DFT results

Pm3Sc3Tl2C2 (R-3m), (10-11) surface by DFT (r2SCAN) (remark: perhaps lowered by a distortion) => surface energy 1.1 J/m²
AgCoF5 (C2/c) by r2SCAN+U+rVV10 => largest atomic moment 3.05 μB, magnetisation 0.00 T, lead of parallel spins over the best other order -26 meV per magnetic atom
Ba3LuSnTaO9 (P3m1) by hybrid DFT (HSE06) => volume 15 Å³ per atom
Ga2TeSe2 (I4_1md) by r2SCAN+rVV10 => volume 28 Å³ per atom [experimental value: volume 28.26 Å³/atom (diffraction)]
Be7SiB2C2 (Fd-3m) by DFT (r2SCAN) => net magnetic moment 0.0 μB per atom
Ti7Mn8Sn5 (I4/m), (312) surface by DFT (r2SCAN) => work function 4.2 eV
LiNbFeGa (F-43m), double counting: fixed, bands: r2scan, kelvin: 600 by r2SCAN+DMFT at 600 K with a fixed double counting, paramagnetic => paramagnet's gap by DMFT 0.0 eV, paramagnet's largest lasting local moment along one axis by DMFT 0.81 μB, largest instantaneous local moment along one axis by DMFT 1.86 μB
orthorhombic Gd2Mo3O12 by DFT (r2SCAN) (remark: the magnetic order is undecided) => net magnetic moment 0.0 μB per atom
Cr3Fe3Si2B (P-62m) by DFT (r2SCAN) => density 6.51 g/cm³, energy above competing phases 104 meV/atom, cohesive energy 4.60 eV/atom, states at Fermi level 0.49 per eV per atom
HfNiAs2 (P-6m2) by r2SCAN+rVV10 => volume 17 Å³ per atom
Hf2SiO6 (P-1) by DFT (r2SCAN) => volume 12 Å³ per atom
AlPO4 (Cc) by a fit to the RPA's screening (on r2SCAN's bands) => inverse range of the screening 1.32 Å⁻¹